With r²SCAN, we obtain for Y2Sc2AlInSb6 (P2/m) a mean atomic volume of 27 Å^3/atom.

Calculations on In3Al3PAs5 (Cm) (uniaxial strain ε = -4.5% along [001]) with GGA-PBEsol yield a m_e* of 0.07 mₑ.

Experiment gives YVO3 (Pnma) a volume of 11.14 Å³/atom (diffraction). With PET-OMat-S (machine-learned potential), we obtain for YVO3 (Pnma) a mean atomic volume of 12 Å^3/atom.

When Li8SnO6 (R-3) is measured, the volume is 8.77 Å³/atom (diffraction). Calculations on Li8SnO6 (P6_3cm) with LDA yield a mean atomic volume of 9 Å^3/atom.